Calculations on Na3MoO4 (sodium molybdenum oxide) (I-42m) with PBEsol+DMFT yield a largest lasting moment of a d shell in the paramagnet of 0.791 μB and a largest instantaneous moment of a d shell of 1.630 μB.

With DFT (r2SCAN), we obtain for CoSnTe (P21/c) (on the lattice of RhSnTe) an onset of strong absorption (10 per μm) of 0.749 eV, a reflectance at 589 nm of 52.56 %, a refractive index at 589 nm of 4.255, an extinction coefficient at 589 nm of 2.875, a refractive index at 193 nm of 0.984 and an extinction coefficient at 193 nm of 2.042.

With DFT (r2SCAN), we obtain for Li2CdSiS2Se2 (Cc) (+0.75% biaxial strain in the (001) plane) a longest distance from Li to its first shell of neighbours of 2.570 Å and a strain normal to the (001) plane of -0.465 %.

With MS-B86bl, we obtain for fcc Fe (-1.5% uniaxial deformation along [110], cell otherwise fixed) a density of states within about 0.2 eV of the Fermi level of 1.015 states/eV per atom, a mean Fermi velocity of 3.537 10⁵ m/s, a spin polarisation near the Fermi level of -70.88 %, a largest spin moment on one atom of 2.683 μB, an energy relative to the unstrained cell of 0.545 meV/atom and a uniaxial stress, positive in tension of -0.762 GPa. Experimentally, unstrained Fe (fcc, Fm-3m) has an ordered moment of 0.7 μB (for Fe, metastable fcc phase).

With DFT-PBEsol, we obtain for ZrSi2 (zirconium silicide) (P6_422) an elastic constant C33 of 377.4 GPa, an elastic constant C44 of 80.53 GPa, a Poisson's ratio (Hill average) of 0.209, a longitudinal speed of sound in a polycrystal of 7.462 km/s, a transverse speed of sound in a polycrystal of 4.525 km/s and an elastic Debye temperature of 587.7 K. Experiment gives ZrSi2 (Cmcm) a Poisson's ratio of 0.22 and a Debye temperature of 678 K.

With PET-OMAD-S (machine-learned potential), we obtain for fluorite-type AuIn2 a volume of 23.3 Å³ per atom. As measured, it has a volume of 22.91 Å³/atom (diffraction).

With DFT-PBEsol, we obtain for AgHgCdSiS4 (I-4) a calculated band gap of 0.00 eV.

Calculations on KLi2IrH6 (potassium lithium iridium hydride) (P-3m1) with rSCAN yield a calculated band gap of 3.01 eV.

With DD-r2SCANH+SOC, we obtain for BeZnSeTe (Pmm2) (-3% (010) biaxial strain, out-of-plane dimension fixed) a calculated band gap of 2.32 eV.

Calculations on MoCo5Al2 intermetallic (R-3m) with DFT (LDA) (remark: doubtful: the run may have ended in a false, metastable or unconverged electronic or spin state) yield a net magnetic moment of 0.17 μB per atom.

Calculations on FeCo3Al2 intermetallic (P4/mmm) with MGGAC yield a density of states within about 0.2 eV of the Fermi level of 0.229 states/eV per atom and a largest spin moment on one atom of 3.032 μB.

Calculations on Al2GaP2As (I4mm) with hybrid DFT (HSE06) yield a density of states within about 0.2 eV of the Fermi level of 0.312 states/eV per atom.